Calculated properties

MACE-MPA-0 (machine-learned potential) predicts that orthorhombic Sr2Hf2SiCl5 (Immm) has a mean atomic volume of 24.4 Å³/atom. PET-OMat-S (machine-learned potential) gives Ag2CoMnO4 (I-4m2) a mean atomic volume of 11.8 Å³/atom. GGA-PBEsol predicts that PbZrO3 (P4mm) has a mean atomic volume of 14.4 Å³/atom. Experiment gives PbZrO3 (Pbam) a volume of 14.25 Å³/atom (300 K, diffraction). MACE-MPA-0 (machine-learned potential) predicts that Mg3Y2As4 (P-43m) (-0.75% biaxial strain in the (001) plane) has a mean atomic volume of 29.3 Å³/atom. r²SCAN predicts that ZnIn2Te4 (I-4) (at 1.5 GPa) has a mean atomic volume of 32.8 Å³/atom. r²SCAN gives hexagonal TiMoN2 (P-6m2) (external pressure of 3 GPa) a mean atomic volume of 9.8 Å³/atom. MACE-MPA-0 (machine-learned potential) predicts that monoclinic IrPd3Si4 (Pm) (under uniaxial strain of +1.5% in the [001] direction) has a mean atomic volume of 14.8 Å³/atom. LDA predicts that orthorhombic ScPb2VO6 (Amm2) has a mean atomic volume of 12.9 Å³/atom. MACE-MPA-0 (machine-learned potential) predicts that orthorhombic CoPt3Si8 (Pmmm) has a mean atomic volume of 15.5 Å³/atom. r2SCAN+rVV10 gives Bi5Sb3 (R3m) a mean atomic volume of 33.9 Å³/atom. PET-OMAD-S (machine-learned potential) predicts that rhombohedral Ag2Ge2O3 (R-3m) (external pressure of 6 GPa) has a mean atomic volume of 13.3 Å³/atom. PBE+U gives cubic BaMn3Co4O12 (Im-3) a mean atomic volume of 10.3 Å³/atom. GGA-PBE predicts that YZnIn (Imma) (+1.5% uniaxial strain along [010]) has a mean atomic volume of 22.6 Å³/atom. MACE-MPA-0 (machine-learned potential) gives LaMnMg2 (P4/mmm) a mean atomic volume of 23.5 Å³/atom. GGA-PBE gives ScBiO3 (P63/mmc) (at 9 GPa) a mean atomic volume of 14.6 Å³/atom. Measurements on ScBiO3 (C2) at ambient pressure find a volume of 13.73 Å³/atom (diffraction). LDA predicts that rhombohedral Pb2Si3C3Sn2 (R3m) (external pressure of 4 GPa) has a mean atomic volume of 16.8 Å³/atom. PET-OMAD-S (machine-learned potential) gives α-CdSO4 (Pmn21) (+1.5% biaxial strain in the (001) plane) a mean atomic volume of 12.5 Å³/atom. In experiments on unstrained CdSO4 (Pmn21), the volume is 12.12 Å³/atom (diffraction). GGA-PBE gives K2AuInI6 (P4/mmm) (at 6 GPa) a mean atomic volume of 35.0 Å³/atom. GGA-PBE gives tetragonal ordered Zr0.25Ti0.75N (I4/mmm) a mean atomic volume of 10.4 Å³/atom. PET-OMat-S (machine-learned potential) gives MnNiAl (P63/mmc) (-1% uniaxial strain along [1-100]) a mean atomic volume of 12.5 Å³/atom. LDA gives trigonal ordered AlP0.5As0.5 (P3m1) (biaxial ε∥ = +3.6%, (0001) plane) a mean atomic volume of 22.3 Å³/atom. EAM (force field) predicts that hcp Ru (P63/mmc) (-1% biaxial strain in the (0001) plane) has a mean atomic volume of 13.4 Å³/atom. When unstrained Ru (P63/mmc) is measured, the volume is 13.57 Å³/atom (diffraction). MACE-MPA-0 (machine-learned potential) gives trigonal Pt4CoAl3 (P3m1) a mean atomic volume of 14.6 Å³/atom. GGA-PBEsol gives trigonal HfTiVN3 (P3m1) (biaxial ε∥ = -0.8%, (10-10) plane) a mean atomic volume of 9.6 Å³/atom.